When Al0.5Ga1.5O3 (alloy, monoclinic beta, C2/m) is measured, the band gap is 5.15 eV (film, XPS energy loss onset). According to PBE, Ga3AlO6 (Cm) (+3% uniaxial strain along [001]) has a calculated band gap of 2.6 eV.

At the PBE level, Mn2SSe (No. 166) (+3% (0001) biaxial strain) shows a volume of 19 Å³ per atom.

At the SevenNet-l3i5 (machine-learned potential) level, Sr2TiSnO6 (Pmm2) shows an energy of formation of -2.7 eV per atom.

According to r2SCAN, TiMo (No. 166) (under 6 GPa) has a lattice constant a of 3.005 Å, a lattice constant c of 12.02 Å, a density of 7.622 g/cm³, a mean distance to the nearest neighbour of 2.650 Å, a shortest distance from Mo to its first shell of neighbours of 2.650 Å and a longest distance from Mo to its first shell of neighbours of 3.005 Å.

According to AM05, Ti3Cu2Al (No. 59) has a density of states within about 0.4 eV of the Fermi level of 0.612 states/eV per atom.

According to PBEsol, rock-salt indium monotelluride (under 1 GPa) has a density of states within about 0.2 eV of the Fermi level of 0.485 states/eV per atom.

In experiments on unstrained LiCrS2 (ordered NiAs type, P-3m1), the density is 3.26 g/cm³ (X-ray density, X-ray diffraction). According to PBEsol, LiCrS2 (No. 12) (+0.8% (001) biaxial strain) has a lattice constant a of 5.866 Å, a lattice constant b of 3.470 Å, a lattice constant c of 5.929 Å, a density of 3.387 g/cm³, a mean distance to the nearest neighbour of 2.425 Å and a shortest distance from S to its first shell of neighbours of 2.384 Å.

According to PBE, TaWC (No. 12) (-3.6% (001) biaxial strain) has a lattice constant a of 10.57 Å, a lattice constant b of 2.980 Å, a lattice constant c of 5.401 Å, a density of 16.49 g/cm³, a mean distance to the nearest neighbour of 2.103 Å and a shortest distance from W to its first shell of neighbours of 2.089 Å.

At the PBE level, MoRe (No. 35) (under 9 GPa) shows a volume of 15 Å³ per atom.

According to PBEsol, zinc-blende ZnS (No. 216) has an energy relative to the P63mc structure of -0.60 meV/atom.

At the LDA level, a sheet of In2Te3 (+0.75% biaxial strain in its plane) shows a density of states within about 0.2 eV of the Fermi level of 0.413 states/eV per atom, an energy relative to the unstrained cell of 0.943 meV/atom and a mean in-plane stress, positive in tension of 0.626 N/m.

According to PBEsol, shandite-type Ni3Tl2S2 has a density of 9.277 g/cm³, a mean distance to the nearest neighbour of 2.318 Å, a lattice constant a of 5.419 Å, a lattice constant c of 13.70 Å and a mean distance from the Tl site to its first shell of neighbours of 2.789 Å.

According to PBEsol0, ScAlIn2O6 (No. 146) ([0001] axis strained uniaxially by -1.5%) has a calculated band gap of 4.9 eV.

According to r²SCAN+D3(BJ), As4S3Te3 (No. 12) has a density of 5.225 g/cm³, a mean distance to the nearest neighbour of 2.568 Å, a lattice constant a of 19.89 Å, a lattice constant b of 3.835 Å, a lattice constant c of 6.510 Å and a β of the conventional cell of 94.40 °.

According to PBEsol, Zn2SnSiO6 (No. 146) has a mean electron mass of 0.25 electron masses.

At the revPBE level, VPtTe4 (No. 10) ([100] axis strained uniaxially by -2.4%) shows a density of states within about 0.2 eV of the Fermi level of 0.631 states/eV per atom, a spin polarisation near the Fermi level of 51.27 % and a largest spin moment on one atom of 1.622 μB.